Calculated properties

With rVV10, we obtain for triclinic copper(II) tungstate an average volume per atom of 11.6 Å³ per atom. Experimentally, CuWO4 (P-1) has a volume of 11.10 Å³/atom (diffraction).
With PBE, we obtain for TiBr4 (titanium(IV) bromide) [Pa-3] an a of 12.489 Å. Experimentally, it has a = 11.25 Å (cubic, SnI4 type).
With r²SCAN+D3, we obtain for B2 caesium chloride (remark: without LO-TO splitting) a highest optical phonon frequency at Γ of 101 cm-1. Measurements on CsCl (Pm-3m) find a highest zone-centre phonon of 101 cm⁻¹ (film, far-infrared transmission).
Calculations on m-zirconium oxide with r²SCAN+rVV10 yield an average volume per atom of 11.7 Å³ per atom. When ZrO2 (P21/c) is measured, the volume is 11.72 Å³/atom (diffraction).
Calculations on half-Heusler CoZrSb [F-43m] with revPBE+D3 yield an elastic constant C33 of 304 GPa, an elastic constant C44 of 76.9 GPa and an elastic constant C66 of 76.9 GPa.
With r2SCAN, we obtain for BaMn2Sb2 [I4/mmm] a spin moment of manganese of 4.16 Bohr magnetons. Measurements on it find an ordered moment of 3.83 μB (tetragonal ThCr2Si2-type, single crystal, for Mn, 6 K, single-crystal neutron diffraction).
Calculations on β-HfB2O5 with vdW-DF2 yield a bulk modulus K of 211 GPa. As measured, it has a bulk modulus of 223 GPa (single crystal, synchrotron single-crystal X-ray diffraction in a diamond anvil cell).
With HSE06+D3, we obtain for 3C-aluminium nitride an average volume per atom of 10.2 Å³ per atom. Measurements on AlN (P63mc) find a volume of 10.43 Å³/atom (diffraction).
Calculations on HgYCsSe3 [Cmcm] with r²SCAN+D4 yield an a of 4.252 Å, a lattice constant b of 15.985 Å and a lattice parameter c of 11.077 Å. Experiment gives it a = 4.223, b = 15.839, c = 10.997 Å (153 K, diffraction, on the paper's own axes).
Calculations on spinel zinc chromite with r2SCAN yield an average volume per atom of 10.3 Å³ per atom. In the lab, ZnCr2O4 (Fd-3m) shows a volume of 10.32 Å³/atom (298 K, diffraction).
With SCAN, we obtain for delta-titanium mononitride an average volume per atom of 9.4 Å³ per atom. Measurements on it find a volume of 9.51 Å³/atom (diffraction).
Calculations on RhSi [P21/c] with AM05 yield an a of 4.571 Å, a lattice constant b of 4.578 Å, a lattice parameter c of 5.497 Å and a β of 116.86 degrees. In experiments on it, a = 4.588, b = 4.568, c = 5.535 Å (on the paper's own axes).
With r²SCAN+D3, we obtain for scheelite calcium tungsten oxide an ε∞ of 3.64. As measured, it has an electronic permittivity of 3.65 (scheelite, in the basal plane).
With r²SCAN0, we obtain for rock salt sodium bromide an average volume per atom of 26.2 Å³ per atom. In experiments on NaBr (Fm-3m), the volume is 26.65 Å³/atom (305 K, diffraction).
With vdW-DF3-opt2, we obtain for claudetite (diarsenic trioxide) [P21/c] an a of 4.524 Å, a lattice constant b of 12.861 Å, a lattice parameter c of 6.744 Å and a β of 127.11 degrees. When it is measured, a = 4.546, b = 13.001 Å (X-ray diffraction, on the paper's own axes).
Calculations on monoclinic cupric fluoride [P21/c] with HSE06+D3 yield an average volume per atom of 11.5 Å³ per atom. Experiment gives it a volume of 11.57 Å³/atom (diffraction).